Cd4Te2SeS [P-42m] | PBE | cell volume per atom 32.4 Å3/atom
CdSnAsP [I212121] | LDA | cell volume per atom 25.7 Å3/atom
Pb4Hf2TiSnO12 [I4mm] | PBEsol | cell volume per atom 13.6 Å3/atom
La2MnCoSi2 [P-4m2] | PET-OMat-S (machine-learned potential) | cell volume per atom 20.5 Å3/atom
Gd8O8Se3S [P-3m1] | PBE | cell volume per atom 18.0 Å3/atom
SrHfCd4Sb4 [P2/m] | PBEsol | cell volume per atom 26.3 Å3/atom
InSb3Se3Te3 [Pm] | PBE+D3(BJ) | cell volume per atom 28.3 Å3/atom
RhTe2 (rhodium ditelluride) [Pnnm] | PET-OMat-S (machine-learned potential) | cell volume per atom 24.4 Å3/atom; vs expt.: RhTe2 (Pa-3): volume 22.27 Å³/atom (diffraction)
ZrSnSi2SO7 [Cm] | PBE | cell volume per atom 13.1 Å3/atom
rock-salt hafnium mononitride | PBEsol | cell volume per atom 11.3 Å3/atom; vs expt.: volume 11.53 Å³/atom (diffraction)
PdNiSi2 [Pmc2_1] | PBEsol | cell volume per atom 13.2 Å3/atom
Sn3Ge3Se2STe3 [Cm] | r²SCAN | cell volume per atom 27.9 Å3/atom
MgZnF4 [P-42_1m] | PBEsol | cell volume per atom 11.4 Å3/atom
TaNiAl2 [I-4m2] | SevenNet-l3i5 (machine-learned potential) | cell volume per atom 14.8 Å3/atom
PtNi4 [C2/m] | PBE | cell volume per atom 12.2 Å3/atom
Hf2N2Se [P-3m1] | PBEsol | cell volume per atom 14.6 Å3/atom